DFT results

[DFT-HSE06] Al3PSb2 [I-4m2], under biaxial strain of +1% in the (110) plane, other dimensions fixed: calculated band gap = 1.44 eV
[TM] LaAlSe2 [Pmn2_1]: calculated band gap = 1.15 eV
[DFT-PBEsol] YAu2As2 [P-3m1]: calculated band gap = 0.00 eV
[DFT-PBEsol] Ga6AlBi7 [R3m]: calculated band gap = 0.00 eV
[DFT-HSE06] wurtzite-kesterite Cu2ZnSiS4, (001) plane strained biaxially by +1.5%: calculated band gap = 2.96 eV; vs measured: unstrained Cu2ZnSiS4 (α, orthorhombic): band gap 3.25 eV
[DFT-HSE06] TiNbPt6 [P4/mmm], at the lattice parameters of TiNbRu6: calculated band gap = 0.00 eV
[DFT-HSE06] ZnSiAs2 [R3m], (11-20) plane strained biaxially by +2%: calculated band gap = 0.00 eV; vs measured: unstrained ZnSiAs2 (chalcopyrite, I-42d): band gap 1.7 eV (298 K)
[DD-RSH-CAM] Ag4Au2TaNbSe4S4 [Pmm2]: calculated band gap = 2.68 eV
[DFT-HSE06] Mg4SnGe3N8 [P1]: calculated band gap = 3.53 eV
[DD-RSH-CAM] α-quartz SiO2 [P3_221], P = 12 GPa: calculated band gap = 11.35 eV; vs measured: SiO2 (quartz, P3121) at ambient pressure: band gap 9.0 eV (approximate)
[DFT-PBEsol] Hf2MoSiC4 [P3m1], +1.5% uniaxial strain along [1-100]: calculated band gap = 0.00 eV
[HISS] YNbO4 [P2/c]: calculated band gap = 5.90 eV; vs measured: YNbO4 (monoclinic fergusonite, C2/c): band gap 4.56 eV (powder, 300 K, diffuse reflectance)